First-principles data

Task: estimate the DFT-r2SCAN result for In2Cu2PtPdZr2 (space group P-4m2).
Answer: energy of formation -0.6 eV per atom

Task: estimate the r2SCAN + SOC result for VRb3O3S (space group R3c).
Answer: valence spin splitting 0.00 meV and conduction spin splitting 0.00 meV

Q: What does DFT-r2SCAN give for PdPbIO6 (space group C2)?
A: The nearest neighbours (I–O) is 1.86 Å, the nearest neighbours (Pd–O) is 2.01 Å and the nearest neighbours (Pb–O) is 2.50 Å.

Q: What does DFT-r2SCAN give for calcium scandium hafnium phosphide (Ca2ScHfP4) (space group P2/m)?
A: The mean interband ε2 from 800 to 2500 nm is 12.

Q: What does DFT-r2SCAN give for barium palladium copper nitride (Ba2PdCuN) (space group P4/mmm)?
A: The volume is 24 Å³ per atom.

Q: What does GW (G0W0 from r2SCAN) give for hexagonal ZnTe (space group P63mc)?
A: The calculated band gap is 2.6 eV.
As measured, ZnTe (P63mc) has a band gap of 2.3 eV (nanostructure, micro-photoluminescence of single nanowires at room temperature).

Task: estimate the DFT-r2SCAN result for Rh2IrAl8 (space group Cm).
Answer: states at the Fermi level 0.30 per eV per atom

Q: What does DFT-r2SCAN give for calcium nickel silver antimonide (Ca2Ni3AgSb4) (space group P-4m2)?
A: The interband ε2 (0.5 eV) is 72, the interband ε2 (0.75 eV) is 42, the interband ε2 (1 eV) is 28, the interband ε2 (1.25 eV) is 19, the interband ε2 (1.5 eV) is 12 and the interband ε2 (2 eV) is 7.4.

Task: estimate the r2SCAN+rVV10 shifted to the HSE06 gap result for NaGeAsSe3 (space group P21/m).
Answer: refractive index at long wavelengths 3.59, electronic permittivity 12.9, refractive index at 589 nm 4.50, birefringence at long wavelengths 0.781, birefringence at 589 nm 1.604 and onset of direct absorption at 1 per μm 1.43 eV

Task: estimate the r2SCAN+rVV10 result for La2NiRhBi4 (space group P-4m2).
Answer: density 10.1 g/cm³

Q: What does DFT-r2SCAN give for the Ti-Ir-Ga compound Ti3Ir2Ga3 (space group P-62m)?
A: The elastic constant (C11) is 249 GPa, the elastic constant (C12) is 141 GPa, the elastic constant (C13) is 99.0 GPa, the elastic constant (C33) is 288 GPa and the elastic constant (C44) is 97.1 GPa.

Task: estimate the r2SCAN+U result for Sr6Mn3RuO14 (space group Amm2).
Answer: largest spin moment within a sphere 2.93 μB

Q: What does r2SCAN+rVV10 give for the Ca-Sn-Bi compound Ca2Sn2Bi3 (space group C2/m)?
A: The volume is 32 Å³ per atom.

Task: estimate the r2SCAN + SOC result for AgBaAsSe3 (space group C2/m).
Answer: valence spin splitting 0.00 meV, valence spin splitting coefficient α 0.00 eV Å, conduction spin splitting 0.00 meV and conduction spin splitting coefficient α 0.00 eV Å

Q: What does r2SCAN+rVV10 give for Rb3Ca2Br2Cl5 (space group I4/mmm)?
A: The mean electron mass is 0.43 electron masses.

Task: estimate the r2SCAN+rVV10 shifted to the HSE06 gap result for cesium calcium copper chloride (Cs2CaCu2Cl6) (space group C2/m).
Answer: refractive index at 589 nm (at 15° from c) 1.74, refractive index at 589 nm (along b) 1.76 and refractive index at 589 nm (at 17° from a) 1.77

Task: estimate the DFT-r2SCAN result for the Mg-Al compound MgAl5 (space group Amm2).
Answer: unscreened plasma energy of free electrons 9.95 eV, least unscreened plasma energy over polarisations 9.43 eV, lowest plasmon 15.10 eV, plasmonic quality −ε1/ε2 at 633 nm 2.9, sunlight absorbed by an opaque piece 8 % and daylight through a 10 nm film 9 %

Task: estimate the DFT-r2SCAN result for the Ba-Sr-Ga-Al compound Ba2SrGa2Al3 (space group P63/mmc).
Answer: interband ε2 (0.5 eV) 19, interband ε2 (0.75 eV) 24, interband ε2 (1 eV) 18, interband ε2 (1.25 eV) 20, interband ε2 (1.5 eV) 22 and interband ε2 (2 eV) 19

Q: What does DFT-r2SCAN give for B2 GaRh?
A: The bulk modulus is 211 GPa.

Q: What does DFT-r2SCAN give for the La-Co-Al compound LaCo2Al (space group P63/mmc)?
A: The site moments (La) is -0.05 μB, the site moments (Co) is 1.64 μB and the site moments (Al) is -0.04 μB.

Q: What does DFT-r2SCAN give for the Y-Pd-Ag-Ga compound YPd2AgGa2 (space group P-3m1)?
A: The absorption of a small sphere in water (400 to 700 nm) is 32 μm²/μm³ and the absorption of a small sphere in water (700 to 1350 nm) is 3.7 μm²/μm³.

Q: What does DFT-r2SCAN give for strontium platinum germanide (SrPt5Ge3) (space group Cmcm)?
A: The resistivity times mean free path along worst axis is 38.8 ×10⁻¹⁶ Ω m².

Task: estimate the DFT-HSE06 result for lanthanum gold sulfide (LaAuS2) (space group C2/m).
Answer: calculated least direct gap 2.32 eV, calculated band gap with spin-orbit coupling 2.23 eV and calculated least direct gap with spin-orbit coupling 2.27 eV

Q: What does r2SCAN+rVV10 give for C8H18N3OP (space group P-1)?
A: The energy above hull is 145 meV/atom, the cohesive energy is 4.24 eV/atom and the density is 1.28 g/cm³.

Q: What does r2SCAN+rVV10 give for C15H9BrMnN3O3 (space group P-1)?
A: The electrons per atom (filled shells, Mn 3d) is 5.9, the band centre from the valence band top (filled shells, Mn 3d) is -1.50 eV, the electrons per atom (filled shells, C 2p) is 2.6, the band centre from the valence band top (filled shells, C 2p) is -5.40 eV, the electrons per atom (filled shells, O 2p) is 4.4 and the band centre from the valence band top (filled shells, O 2p) is -6.14 eV.

Task: estimate the r2SCAN shifted to the HSE06 gap result for GdSiO3(OH) (space group P21/c).
Answer: refractive index at long wavelengths 1.71, electronic permittivity 2.93, refractive index at 589 nm 1.73, birefringence at long wavelengths 0.049, birefringence at 589 nm 0.050 and Abbe number 71

Task: estimate the r2SCAN+U+rVV10 result for cesium chromium iodide (Cs2CrI4) (space group I4/mmm).
Answer: net moment 0.6 μB per atom

Task: estimate the DFT-r2SCAN result for silver magnesium indium sulfide (Ag2MgInS4) (space group I-4).
Answer: colour CIELAB (L*) 41, colour CIELAB (a*) 1, colour CIELAB (b*) -9 and colour CIELAB (C*) 9

Q: What does DFT-r2SCAN give for Eu4LiB3N6 (space group Im-3m)?
A: The wavelength (dip in reflectance) is 510 nm and the reflectance (dip in reflectance) is 7 %.

Q: What does r2SCAN+rVV10 give for Ag2GeBr4 (space group Fdd2)?
A: The mean Bader charge (Ag) is 0.53 e, the mean Bader charge (Ge) is 0.99 e and the mean Bader charge (Br) is -0.51 e.

Task: estimate the r2SCAN shifted to the HSE06 gap result for sodium neptunium oxide (Na6NpO6) (space group R-3).
Answer: onset of direct absorption at 1 per μm 5.33 eV, calculated onset above band gap 1.05 eV, onset of direct absorption at 10 per μm 5.45 eV, direct absorption at 589 nm 0.00 per μm and efficiency of an ideal solar cell 0.5 μm thick by direct absorption 0.0 %

Q: What does DFT-r2SCAN give for the Gd-Y-Pt-Sn compound GdYPt4Sn2 (space group P-6m2)?
A: The electrons per atom (filled shells, Pt 5d) is 9.0, the band centre from the Fermi level (filled shells, Pt 5d) is -3.37 eV, the electrons per atom (filled shells, Sn 5s) is 1.4, the band centre from the Fermi level (filled shells, Sn 5s) is -8.17 eV, the electrons per atom (filled shells, Sn 5p) is 2.8 and the band centre from the Fermi level (filled shells, Sn 5p) is -3.63 eV.